When a (110) film of Al2CuIr (film thickness ~8 Å) is calculated with DFT (PBEsol), the cell length a is 4.194 angstrom, the lattice parameter b is 5.979 angstrom, the mean distance to the closest neighbouring atom is 2.528 angstrom and the out-of-plane distance between the outermost atoms is 6.594 angstrom.
When a Bi-for-Te substitution in a sheet of GaTe (1 out of 18) is calculated with DFT (PBEsol), the cell length a is 4.087 angstrom, the out-of-plane distance between the outermost atoms is 5.118 angstrom, the avg. dopant–NN distance (3 neighbors) is 2.669 angstrom and the per-atom area change ΔA/A_0 is 1.421 %.
We ran DFT (PBEsol) on Sn2HfGeO8 (space group Pmmm, No. 47) and found that its cell length a is 3.131 angstrom, its lattice parameter b is 6.660 angstrom, its cell length c is 6.690 angstrom, its ρ is 7.338 g/cm³, its mean distance to the closest neighbouring atom is 2.004 angstrom and its Sn–neighbour distance averaged over the 6 closest atoms is 2.067 angstrom.
We ran DFT (PBE) on NbTa3 (space group Cmmm, No. 65) and found that its cell length a is 3.319 angstrom, its lattice parameter b is 4.699 angstrom, its cell length c is 9.362 angstrom, its ρ is 14.46 g/cm³, its mean distance to the closest neighbouring atom is 2.869 angstrom and its minimum interatomic distance is 2.869 angstrom.
When ReSTe (space group F-43m, No. 216) is calculated with DFT (r2SCAN), the cell length a is 10.14 angstrom, the ρ is 8.823 g/cm³, the mean distance to the closest neighbouring atom is 2.497 angstrom and the minimum interatomic distance is 2.336 angstrom. When ReSTe (F-43m) is measured, a = 10.044 Å (296 K, diffraction).
We ran DFT (r2SCAN) on HfZrNbN3 (space group I4mm) and found that its cell length a is 3.183 angstrom, its cell length c is 13.63 angstrom, its ρ is 9.729 g/cm³, its mean distance to the closest neighbouring atom is 2.208 angstrom and its Nb–neighbour distance averaged over the 6 closest atoms is 2.277 angstrom.
When Mo2NbTaC2 (space group P3m1, No. 156) is calculated with DFT (LDA), the cell length a is 3.061 angstrom and the cell length c is 18.93 angstrom.
When GaSb (space group R3m, No. 160) ((111) biaxial strain, ε_∥ = -1.5%) is calculated with DFT (PBE), the cell length a is 4.328 angstrom and the cell length c is 10.84 angstrom.